Simulation summary

Within PBE+D3(BJ), a 2D sheet of TiVTe₄ (No. 10) (1 monolayer) is found to have a computed bandgap energy of 0.00 eV.
When MgF2 (P42/mnm) is measured, the band gap is 12.0 eV. Within revPBE, fluorite MgF2 (Fm-3m) is found to have a computed bandgap energy of 6.11 eV.
Within PBE+D3(BJ), a 2D sheet of In₂SeS (No. 164) (3 ML) is found to have a mean distance to the closest neighbouring atom of 2.595 angstrom, a thickness excluding van der Waals radii of 21.72 angstrom and an average spacing between neighboring layers of 8.223 angstrom.
The (001) surface of LiAlO₂ (No. 92) (4.7 Å thick film) was studied in PBE0@PBE, where its computed minimum vertical band gap equals 5.873 eV.
Measurements on bulk ZrO2 (tetragonal, P42/nmc) find a band gap of 5.8 eV. The (100) surface of ZrO2 (P42/nmc) (5.4 Å film) was studied in HSE06@PBE, where its computed bandgap energy equals 4.39 eV.
The (11-20) surface of CaZnO₂ (No. 166) (6.4 Å thick film) was studied in r2SCAN, where its ionization potential (IP) equals 4.25 eV.
When H2ZnO2 (P212121) is measured, the volume is 10.65 Å³/atom (50 K, diffraction). H2ZnO2 (P-3m1) was studied in r2SCAN+D3(BJ)-ATM, where its average volume per atom equals 8.0 Å^3/atom.
Within WC, the (110) surface of YInN₂ (No. 123) (9.5 Å thick film) (remark: doubtful) is found to have a density of states within about 0.2 eV of the Fermi energy of 0.054 states/eV per atom.
CoWP (No. 62) was studied in PBE, where its density of states within about 0.4 eV of the Fermi energy equals 0.630 states/eV per atom.
A sheet of HfSSe (P2/m) (4 layers) was studied in PBEsol, where its ionization potential (IP) equals 5.72 eV.
Within MACE-MPA-0 (machine-learned potential), the (11-20) surface of WMo₃N₄ (No. 187) (7.1 Å thick film) is found to have a surface energy of 2.07 J/m².
V_Ti× in TiSiO₄ (No. 216) (24-atom supercell, referenced to the pure elements) was studied in PBE, where its E_f equals 16.67 eV.
Within LDA, the (010) surface of TiTaSi₄ (No. 38) (7.1 Å thick film) (remark: doubtful: it includes the strain energy of another functional's geometry) is found to have a surface energy of 2.22 J/m².
When AgIn2 (I4/mcm) is measured, a = 6.883, c = 5.615 Å (CuAl2 type). Within PBE, phi-AgIn2 (I4/mcm) is found to have a lattice parameter a of 6.952 angstrom, a c of 5.814 angstrom, a calculated density of 7.979 g/cc, a mean distance to the closest neighbouring atom of 2.971 angstrom and a minimum nearest-neighbour distance of 2.907 angstrom.
Measurements on Cd0.5Zn0.5S0.5Se0.5 (wurtzite, P63mc) find a band gap of 2.45 eV (film, 300 K, optical transmission). CdZnSSe (No. 156) was studied in HSE06, where its computed bandgap energy equals 1.63 eV.
The (010) surface of YTaSi₂ (No. 26) (10.6 Å thick film) was studied in PBEsol, where its density of states within about 0.2 eV of the Fermi energy equals 0.588 states/eV per atom.
A 2D sheet of MoSSe (No. 8) (1 monolayer) was studied in LDA (remark: doubtful: it includes the strain energy of another functional's geometry), where its E_form equals -0.86 eV per atom.
Zn2PBr (R3m) was studied in revPBE+D3(BJ) (remark: doubtful: it includes the strain energy of another functional's geometry), where its E_form equals -0.40 eV per atom.
Tl₃InS₄ (No. 97) was studied in PET-OMat-S (machine-learned potential), where its average volume per atom equals 27.2 Å^3/atom.
Experiment gives CdSe (F-43m) a band gap of 1.7 eV (zincblende, 300 K). zincblende CdSe was studied in PBEsol0, where its computed bandgap energy equals 2.02 eV.
Within PBEsol, Taᵢ× in Hf₃TaTi₄Si₈ (No. 6) (32-atom supercell) is found to have a largest host-atom relaxation distance of 2.889 angstrom.
The (010) surface of Ga₃As₂Sb (No. 44) (18.5 Å thick film) was studied in revPBE, where its ionization potential (IP) equals 4.34 eV.
V_Cu× in Cu₂NF (No. 115) (32-atom supercell) was studied in PBEsol, where its average outward movement of the atoms coordinating the defect site equals 0.022 angstrom and its largest host-atom relaxation distance equals 0.267 angstrom.
Within r2SCAN, Si_As in In₂PAs (No. 31) (site fraction 1/8) (remark: doubtful) is found to have a substitutional energy of 1.82 eV.